According to a Pourbaix diagram (r2SCAN, with tabulated energies of ions and oxides), Cd2Mn3O8 (C2/m) (pH: 14, window: potential) has a highest energy above the Pourbaix hull at pH 14 for potentials from 0.6 to 1.5 V of 0.08 eV per atom, a max. dissolved or volatilized atom fraction (O and H not counted, pH 14, E = 0.6 to 1.5 V) of 100 %, a Pilling–Bedworth ratio for the O-containing solids formed at the material's least stable point from 0.6 to 1.5 V at pH 14 of 0.0, an E_min for stability in water (pH 14) of 0.85 V and an upper potential limit of stability in water at pH 14 of 1.38 V.